Computed values

compound & symmetry & functional & V/N [Å³ per atom] & expt. \\
\hline
ZrGeSi2N4O2 & P1, triclinic & MACE-MPA-0 (machine-learned potential) & 13.9 & - \\
Sr3CaPb2Ti2O12 & P-4 & PBEsol & 13.0 & - \\
GeSiN2O & Cm, monoclinic & PET-OMAD-S (machine-learned potential) & 12.9 & - \\
IrCo3 & P6_3/mmc, hexagonal & CHGNet 0.3.0 (machine-learned potential) & 11.6 & - \\
FeGa2F9 & P-3m1 & PBE & 14.3 & - \\
NbW & Pm & PBE & 17.0 & - \\
CuAu-ordered Ga2AsP & P-4m2 & PET-OMAD-S (machine-learned potential) & 21.4 & - \\
ordered Sn0.5Ge0.5O2 & P2_1/c, monoclinic & SevenNet-0 (machine-learned potential) & 11.1 & - \\
CdZnSeS & Pm, monoclinic & PET-OMat-S (machine-learned potential) & 24.8 & - \\
SrAl2Si2 & P-3m1 & SevenNet-l3i5 (machine-learned potential) & 22.8 & - \\
Li2ClF & P4/mmm, tetragonal & LDA & 11.9 & - \\
AcH2 & Fm-3m & MACE-MPA-0 (machine-learned potential) & 16.9 & - \\
ordered Mg0.6Zn0.4O & I4/mmm, tetragonal & MACE-MPA-0 (machine-learned potential) & 9.9 & - \\
ScB2 & Cmmm, orthorhombic & SevenNet-0 (machine-learned potential) & 10.1 & ScB2 (P6/mmm): volume = 10.08 Å³/atom (diffraction) \\
Pb2SnMg3S3Se3 & Cm, monoclinic & PBE & 23.7 & - \\
VTiTaC3 & I4mm & PBEsol & 9.9 & - \\